DFT results

Crystal	Space group	System	experiment	Functional	Remark	Result
K2Mg(CO3)2	R-3m	-	bulk modulus 57 GPa (single crystal, synchrotron single-crystal XRD in a diamond-anvil cell)	r²SCAN, Reuss's bound, as under hydrostatic pressure	-	incompressibility 56 GPa
ferrosilite (FeSiO3)	Pbca, No. 61	-	bulk modulus 101 GPa (295 K, Voigt-Reuss-Hill average of measured elastic constants)	HSE	-	incompressibility 75 GPa
Sr2CaWO6	P21/c	-	optical gap 3.6 eV (at room temperature, from the onset of optical absorption)	HSE06, corrected for spin-orbit coupling	-	theoretical E_g (direct) 4.72 eV
bismuthinite (Bi2S3)	-	-	bulk modulus 38.9 GPa (powder, pressure-volume equation of state)	r²SCAN+D4	-	incompressibility 34 GPa
filled skutterudite LaOs4Sb12	-	-	a = 9.308 Å	vdW-DF-cx	-	lattice constant a 9.332 Å
tetragonal Zr2Ga	I4/mcm, No. 140	-	a = 6.712, c = 5.443 Å (CuAl2 type)	optB86b-vdW	-	lattice constant a 6.666 Å; c 5.411 Å
EuF3	Pnma	-	volume 12.74 Å³/atom (diffraction)	GGA-PBE	-	V/N 13.2 Å3/atom
beta-Bi2Mo2O9	-	-	-	PBE0	-	formation energy from the elements -1.69 eV per atom
monoclinic ZnB12O14(OH)10	P2_1/c, No. 14	-	-	r²SCAN0	-	theoretical E_g (direct) 9.04 eV
cubic ZrB12	Fm-3m, No. 225	-	C11 443 GPa (low-temperature measurement), C12 129 GPa (low-temperature measurement)	r²SCAN+D3	-	rigidity modulus μ of the isotropic aggregate 221 GPa; isotropic Young's modulus 508 GPa; polycrystalline Poisson's ratio ν 0.152; elastic stiffness c11 457 GPa; elastic stiffness c12 136 GPa; elastic stiffness c13 136 GPa
cubic Sc2O3	Ia-3, No. 206	-	band gap 6.0 eV (cubic)	r²SCAN+rVV10	-	theoretical electronic band gap 4.43 eV
Ta	Im-3m	-	Debye temperature 240 K (compiled low-temperature limit)	B3LYP	-	T_Debye 258 K
1T-VSe2	P-3m1, No. 164	-	bulk modulus 46.5 GPa (1T trigonal, 300 K, high-pressure powder x-ray diffraction)	vdW-DF-cx	-	incompressibility 44 GPa
hexagonal TaFe2	P6_3/mmc, No. 194	-	-	B3LYP	-	net magnetization 1.59 Bohr magnetons per atom
Hf3Ge2	P4/mbm	-	-	PET-MAD (a learned potential that was trained on r²SCAN), at its own relaxed structure and not DFT's	-	V/N 18.7 Å3/atom
Ti2AlC MAX phase	P6_3/mmc, No. 194	-	-	LAK	-	net magnetization 0.00 Bohr magnetons per atom
TiN	-	-	longitudinal speed of sound 9.4 km/s (Brillouin scattering), transverse speed of sound 5.72 km/s (Brillouin scattering), Debye temperature 636 K (B1, calorimetric, computed per mole of metal atoms, not per mole of all atoms, low-temperature specific heat)	BEEF-vdW	-	sound velocity, longitudinal 9.86 km/s; shear-wave speed 5.87 km/s; T_Debye 908 K
aragonite-type SrCO3	-	-	-	SCAN	-	elastic stiffness c33 132 GPa; elastic stiffness c44 43.3 GPa; elastic stiffness c66 27.0 GPa
monoclinic Ba2GaSe4	P2_1/c, No. 14	geometry: r2SCAN-rVV10	band gap 1.63 eV (UV/vis/NIR diffuse reflectance)	r²SCAN with spin-orbit coupling	-	theoretical electronic band gap 1.30 eV
rock-salt SrSe	Fm-3m	-	zone-centre TO phonon 141 cm⁻¹	RPBE	without LO-TO splitting	highest phonon wavenumber at q = 0 (without LO–TO splitting) 117 cm-1
trigonal CaI2	P-3m1, No. 164	-	-	PBE0	-	theoretical E_g (direct) 6.10 eV
orthorhombic LaFeO3	Pnma, No. 62	structure from r2SCAN with a Hubbard U correction	-	HISS	-	theoretical E_g (direct) 4.61 eV
Cs2TlAgBr6	Fm-3m	-	-	BLYP	-	formation energy from the elements -1.07 eV per atom
scheelite-type NaIO4	I41/a	-	-	PBE0	-	theoretical E_g (direct) 4.88 eV
C15 NdIr2	-	-	formation enthalpy -203 kJ/mol, or -0.701 eV per atom (give or take 0.016, by direct synthesis calorimetry)	BEEF-vdW, with its ensemble's spread	-	formation energy from the elements -0.71 eV per atom
monoclinic BaIn2O4	P2_1/c, No. 14	-	volume 14.68 Å³/atom (diffraction)	optB88-vdW	-	V/N 15.1 Å3/atom
rhombohedral GaF3	-	-	a = 5, c = 12.97 Å (VF3 type)	GGA-PBE	-	lattice constant a 5.114 Å; c 13.256 Å
cubic Pd2ZrGa	Fm-3m, No. 225	-	a = 6.375 Å (polycrystal, powder XRD)	revPBE	-	lattice constant a 6.494 Å
trigonal Zn3In2S6	P3m1, No. 156	-	volume 22.29 Å³/atom (diffraction)	revPBE+D3	-	V/N 21.0 Å3/atom
alpha-Cd3P2	-	-	a = 8.746, c = 12.28 Å (tetragonal)	B3LYP	-	lattice constant a 8.959 Å; c 12.640 Å
Na2In2GeS6	Cc	on the r2SCAN+rVV10 structure	band gap 3.17 eV (powder, 298 K, UV-vis diffuse reflectance)	PBEsol with ACBN0's U's	-	theoretical electronic band gap 3.27 eV
spinel CdIn2O4	-	-	a = 9.115 Å (spinel)	r²SCAN+D4	-	lattice constant a 9.178 Å